| compound | space group | case | experiment | functional | result |
|---|---|---|---|---|---|
| Ra$_2$LaBiO$_6$ | C2/m, monoclinic | - | - | PBEsol | cell parameter a 10.79 Å; lattice parameter b 6.233 Å; unit cell dimension c 6.288 Å; density 8.616 g/cm3; nearest-neighbor distance averaged over all atoms 2.280 Å; angle β between the conventional lattice vectors a and c 125.3 ° |
| Rb$_5$AuI$_4$ | I4/mmm, tetragonal | under biaxial strain of +1.5% in the (001) plane | - | r2SCAN | cell parameter a 5.265 Å; unit cell dimension c 36.49 Å; density 3.717 g/cm3; nearest-neighbor distance averaged over all atoms 3.620 Å; shortest I–neighbor distance in the first coordination shell 3.617 Å; distance from iodine to the furthest atom in its first coordination sphere 3.724 Å |
| ordered MgSe<sub>0.125</sub>S<sub>0.125</sub>Te<sub>0.75</sub> | Pm, #6 | +1% [010] uniaxial strain | - | HSE06 | cell parameter a 7.215 Å; lattice parameter b 9.016 Å; unit cell dimension c 7.689 Å; density 3.556 g/cm3; nearest-neighbor distance averaged over all atoms 2.630 Å; shortest Se–neighbor distance in the first coordination shell 2.585 Å |
| CsYS$_2$ | R3m, rhombohedral | - | - | HSE06 | cell parameter a 4.074 Å; unit cell dimension c 24.29 Å; density 4.081 g/cm3; nearest-neighbor distance averaged over all atoms 2.941 Å |
| PNO | Cc | +3% biaxial strain in the (001) plane | - | HSE06 | cell parameter a 6.818 Å; lattice parameter b 6.826 Å; unit cell dimension c 4.656 Å; density 2.530 g/cm3; nearest-neighbor distance averaged over all atoms 1.564 Å; shortest N–neighbor distance in the first coordination shell 1.550 Å |
| Cs$_3$NaMoWO$_8$ | P3m1, trigonal | under biaxial strain of -1% in the (0001) plane | - | r2SCAN | cell parameter a 6.286 Å; unit cell dimension c 8.267 Å; density 4.869 g/cm3; nearest-neighbor distance averaged over all atoms 2.092 Å; shortest Mo–neighbor distance in the first coordination shell 1.755 Å; distance from molybdenum to the furthest atom in its first coordination sphere 1.778 Å |
| RhPdCuAl | F-43m | at 3 GPa | - | r2SCAN | cell parameter a 5.927 Å; density 9.567 g/cm3; nearest-neighbor distance averaged over all atoms 2.566 Å; shortest Cu–neighbor distance in the first coordination shell 2.566 Å; distance from copper to the furthest atom in its first coordination sphere 2.566 Å; (V − V$_0$)/V$_0$ -1.471 % |
| Sn$_2$TiS$_3$Se$_3$ | P3m1, trigonal | pressurized to 2 GPa | - | r2SCAN+rVV10 | cell parameter a 3.639 Å; unit cell dimension c 17.41 Å; density 5.143 g/cm3; nearest-neighbor distance averaged over all atoms 2.560 Å; shortest Sn–neighbor distance in the first coordination shell 2.563 Å; distance from tin to the furthest atom in its first coordination sphere 2.655 Å |
| wurtzite CdO | P6$_3$mc, hexagonal | - | CdO (Fm-3m): density 8.15 g/cm³ (293 K, crystalline) | PBEsol | cell parameter a 3.635 Å; unit cell dimension c 5.671 Å; density 6.571 g/cm3; nearest-neighbor distance averaged over all atoms 2.189 Å |
| Sc$_2$S$_2$Se | Immm, orthorhombic | ε_[001] = +2%, uniaxial | - | r2SCAN | cell parameter a 3.754 Å; lattice parameter b 5.103 Å; unit cell dimension c 12.10 Å; density 3.339 g/cm3; nearest-neighbor distance averaged over all atoms 2.600 Å; shortest Sc–neighbor distance in the first coordination shell 2.571 Å |
| CsPdBr$_3$ | C2/m, monoclinic | - | - | HSE06 | cell parameter a 7.739 Å; lattice parameter b 10.95 Å; unit cell dimension c 9.476 Å; density 3.993 g/cm3; nearest-neighbor distance averaged over all atoms 2.692 Å; angle β between the conventional lattice vectors a and c 96.86 ° |
| Li$_5$NBr$_2$ | Immm, orthorhombic | pressurized to 8 GPa | Li5NBr2 (Immm): a = 6.024, b = 11.796, c = 3.907 Å (powder X-ray diffraction, on the paper's own axes) | r2SCAN | cell parameter a 3.744 Å; lattice parameter b 5.598 Å; unit cell dimension c 10.78 Å; density 3.066 g/cm3; nearest-neighbor distance averaged over all atoms 2.002 Å; shortest N–neighbor distance in the first coordination shell 1.838 Å |
| TiPt$_2$Ga | P6$_3$/mmc, hexagonal | - | - | r2SCAN | cell parameter a 4.210 Å; unit cell dimension c 8.335 Å; density 13.18 g/cm3; nearest-neighbor distance averaged over all atoms 2.600 Å |
| LaLuCo2Si2 | Imma | -1.2% uniaxial strain along [100] | - | r2SCAN | cell parameter a 5.371 Å; lattice parameter b 5.445 Å; density 7.330 g/cm3; nearest-neighbor distance averaged over all atoms 2.484 Å; shortest La–neighbor distance in the first coordination shell 2.989 Å; distance from lanthanum to the furthest atom in its first coordination sphere 3.945 Å |
| Nb2V3Fe | R-3m | - | - | r2SCAN | cell parameter a 5.022 Å; unit cell dimension c 11.92 Å; density 7.549 g/cm3; nearest-neighbor distance averaged over all atoms 2.594 Å; shortest Fe–neighbor distance in the first coordination shell 2.459 Å; distance from iron to the furthest atom in its first coordination sphere 2.459 Å |
| CdI2-type SiS$_2$ | - | - | SiS2 (orthorhombic, Ibam): density 2.04 g/cm³ | r2SCAN+D3(BJ) | cell parameter a 3.272 Å; unit cell dimension c 5.839 Å; density 2.828 g/cm3; nearest-neighbor distance averaged over all atoms 2.299 Å; shortest Si–neighbor distance in the first coordination shell 2.299 Å; distance from silicon to the furthest atom in its first coordination sphere 2.299 Å |
| B19 WIr | Pmma | +1.5% biaxial strain in the (100) plane | WIr (Pmma): a = 4.452, b = 2.76, c = 4.811 Å (diffraction, on the paper's own axes) | r2SCAN | cell parameter a 4.414 Å; lattice parameter b 2.808 Å; unit cell dimension c 4.899 Å; density 20.57 g/cm3; nearest-neighbor distance averaged over all atoms 2.717 Å; shortest Ir–neighbor distance in the first coordination shell 2.717 Å |
| Mg$_3$La$_2$Ag | Pmm2, orthorhombic | - | - | r2SCAN | cell parameter a 3.429 Å; lattice parameter b 5.230 Å; unit cell dimension c 9.054 Å; density 4.690 g/cm3; nearest-neighbor distance averaged over all atoms 3.120 Å; mean separation ⟨d⟩ between silver and its 11 closest neighbors 3.299 Å |
| LaNiGa | P$\bar{6}$m2, hexagonal | - | - | r2SCAN | cell parameter a 4.268 Å; unit cell dimension c 4.058 Å; density 6.933 g/cm3; nearest-neighbor distance averaged over all atoms 2.707 Å |
| RbKAg2Te2 | C2/m | - | - | HSE06 | cell parameter a 8.339 Å; lattice parameter b 4.818 Å; unit cell dimension c 10.11 Å; density 4.868 g/cm3; nearest-neighbor distance averaged over all atoms 3.103 Å; mean separation ⟨d⟩ between potassium and its 12 closest neighbors 3.691 Å |
| MgCd5S2Te4 | P3m1 | - | - | HSE06 | cell parameter a 4.471 Å; unit cell dimension c 21.86 Å; density 5.094 g/cm3; nearest-neighbor distance averaged over all atoms 2.670 Å; shortest Cd–neighbor distance in the first coordination shell 2.544 Å; distance from cadmium to the furthest atom in its first coordination sphere 2.842 Å |
| Cd5ZnSeS3Te2 | Cm | -3% biaxial strain in the (010) plane | - | HSE06 | cell parameter a 15.39 Å; lattice parameter b 4.444 Å; unit cell dimension c 9.932 Å; density 5.358 g/cm3; nearest-neighbor distance averaged over all atoms 2.524 Å; shortest Cd–neighbor distance in the first coordination shell 2.516 Å |
| Ac$_2$S$_2$Te | P$\bar{3}$m1, trigonal | - | - | HSE06 | cell parameter a 4.889 Å; unit cell dimension c 8.026 Å; density 6.453 g/cm3; nearest-neighbor distance averaged over all atoms 3.051 Å; mean separation ⟨d⟩ between sulfur and its 4 closest neighbors 2.942 Å |
| AlB$_3$N$_4$ | P$\bar{4}$3m, cubic | ε_[111] = -1.5%, uniaxial | - | r2SCAN | cell parameter a 3.810 Å; density 3.467 g/cm3; nearest-neighbor distance averaged over all atoms 1.619 Å; shortest N–neighbor distance in the first coordination shell 1.596 Å; distance from nitrogen to the furthest atom in its first coordination sphere 1.771 Å; average Poisson strain 0.221 % |